Simulation summary

compound; symmetry; theory; volume [Å³/atom]; experiment
K2Mo3S13; Cm, monoclinic; r2SCAN meta-GGA; 26; -
LiBe(SO4)F; P-1; HSE06 hybrid DFT; 11; -
TlICl4; C2/c, monoclinic; r2SCAN meta-GGA; 34; -
BaH2; P4/nmm, tetragonal; r2SCAN meta-GGA; 19; BaH2 (Pnma): volume = 18.54 Å³/atom (diffraction)